compound, space group, system, method, result, experimental value
Ti(TeO3)2, P21, -, DFT (r2SCAN), mean atomic volume 14.6 Å^3/atom, -
CaLa3Ni4O12, P-42m, -, DFT (r2SCAN), mean atomic volume 10.9 Å^3/atom, -
Ti6O11, C2/m, -, DFT (r2SCAN), volumetric mass density 3.92 g/cm3; energy relative to competing phases 53 meV/atom; E_coh 6.72 eV/atom; electronic DOS g(E_F) 0.38 per eV per atom, Ti6O11 (P-1): cohesive energy 6.5652 eV per atom (0 K)
Zr3BiN, Cmcm, -, DFT (r2SCAN), magnetic moment 0.00 Bohr magnetons per atom, -
spinel CuZr2S4, -, -, r²SCAN+rVV10, average potential for lithium uptake down to 0.05 V 0.95 V; lithium storage capacity with a lower cutoff voltage of 0.05 V 573 mAh/g; volumetric change when discharged against lithium to a 0.05 V cut-off 72 %, -
Nb9Se, P4/nmm, no spin, r²SCAN+rVV10, ΔE_f -0.19 eV/atom, -
ScTaO4, Pc, -, DFT (r2SCAN), mean atomic volume 10.8 Å^3/atom, -
Cs2BaEuI6, P21/c, -, DFT-PBE, mean atomic volume 53.7 Å^3/atom, -
BaHgO2, R-3m, -, r²SCAN+rVV10, mean atomic volume 23.4 Å^3/atom, BaHgO2 (P6322): volume 20.59 Å³/atom (diffraction)
GaSe, C2/m, -, HSE06+D3, ΔE_f -0.65 eV/atom, GaSe (phase not stated): formation enthalpy -146.4 kJ/mol (298 K)
Mn3RhAl4, P4/mmm, -, DFT (r2SCAN), magnetic moment 1.12 Bohr magnetons per atom, -
Ba6NiHgSn, Immm, -, DFT (r2SCAN), largest site-resolved magnetic moment 0.33 Bohr magnetons, -
bcc Tc, -, -, DFT (r2SCAN), theoretical bandgap energy 0.00 eV, "Tc (phase not stated): band gap 0 eV (metallic, no gap)"
Hg2MnF6, I4/m, -, r²SCAN+U, mean atomic volume 21.2 Å^3/atom, -
LaB6, Pm-3m, -, DFT (r2SCAN), volumetric mass density 4.72 g/cm3; energy relative to competing phases -183 meV/atom; E_coh 6.50 eV/atom; electronic DOS g(E_F) 0.11 per eV per atom, "density 4.7 g/cm³, cohesive energy 6.249 eV per atom (atomisation enthalpy at 298 K, laser-induced fluorescence)"
NaNiH3, Pm-3m, -, r²SCAN+rVV10, volumetric mass density 3.73 g/cm3; energy relative to competing phases -1 meV/atom; E_coh 2.84 eV/atom; electronic DOS g(E_F) 0.16 per eV per atom, -
Fe2GeO4, Fd-3m, -, DFT (r2SCAN), largest site-resolved magnetic moment 3.48 Bohr magnetons; volume magnetization μ_0M 1.27 T; absolute value of the spin polarization at E_F 98 %, "ordered moment 4.05 μB (for Fe, 1.8 K, neutron powder diffraction)"
RbKCoO3, Ama2, -, r²SCAN+U, mean atomic volume 18.9 Å^3/atom, -
Rb4PdC16Cl6, Cm, -, "r²SCAN+rVV10, under hydrostatic pressure", B (hydrostatic compression) 23 GPa, -
NO2Br, Pnma, -, r²SCAN+rVV10, ΔE_f -0.10 eV/atom, -
Co3NiPtCu, C2, -, DFT (r2SCAN), energy relative to competing phases 102 meV/atom; electronic DOS g(E_F) 0.82 per eV per atom, -
RbBi2BrF6, Cmmm, -, r²SCAN+rVV10, mean atomic volume 18.6 Å^3/atom, -
GdHgIn6, Fm-3m, -, DFT (r2SCAN), magnetic moment 0.00 Bohr magnetons per atom, -
Pm2AsS, I41/amd, -, the filling of voids (a learned potential's choice of filling), inserted F per f.u. 1, -